Within LAK, D022 niobium trialuminide (remark: doubtful: it includes the strain energy of another functional's geometry) is found to have a formation energy per atom of -0.50 eV per atom.

Within DFT-r2SCAN, ilmenite-type lithium niobate (biaxially strained by +0.5% in the (0001) plane) (remark: without LO-TO splitting) is found to have a highest optical phonon frequency at Γ of 785 cm-1. Experiment gives unstrained LiNbO3 (R-3) a highest zone-centre phonon of 738 cm⁻¹ (powder, Raman scattering).

Within DFT-PBEsol, Cu2InGaSe3S (P1) is found to have a formation energy per atom of -0.46 eV per atom.

ordered Ta0.5Nb0.5Pd (#99) (keeping the TaVPd2 lattice) was studied in rev-vdW-DF2, where its electronic DOS in a window of about ±0.2 eV centered on the Fermi energy equals 0.688 states/eV per atom and its ⟨v_F⟩ equals 3.935 10⁵ m/s.

Zr2Pt2PbSi (#160) was studied in HLE17, where its harmonic mean of the directional hole effective masses equals 0.484 mₑ.

ordered Cs0.25Rb0.25Na0.5Br0.25Cl0.75 (#8) was studied in DFT-r2SCAN (remark: doubtful), where its harmonic mean of the directional hole effective masses equals 1.639 mₑ.

IrWO4 (#109) was studied in MACE-MPA-0 (machine-learned potential), where its mean atomic volume equals 11.7 Å^3/atom.

Cd3S2Se (#36) was studied in SevenNet-l3i5 (machine-learned potential), where its lowest optical phonon frequency at Γ (imaginary shown as negative) equals 37.85 cm-1.

germanium dioxide (GeO2) (#14) was studied in DFT-HSE06, where its theoretical E_g (direct) equals 5.578 eV. Measurements on GeO2 (rutile, P42/mnm) find a band gap of 4.68 eV.

ZnHgS2 (Pmn21) (+0.75% biaxial strain in the (001) plane) was studied in DFT-HSE06, where its mean atomic volume equals 24.0 Å^3/atom.

ordered Mg0.4Zn0.6O (#119) (biaxially strained by -3% in the (001) plane) was studied in DFT-PBEsol, where its strain-induced change in total energy equals 7.525 meV/atom and its average in-plane stress (tensile positive) equals -3.423 GPa.

Within PET-OMat-S (machine-learned potential), NiAlSn (#216) is found to have a formation energy per atom of -0.35 eV per atom.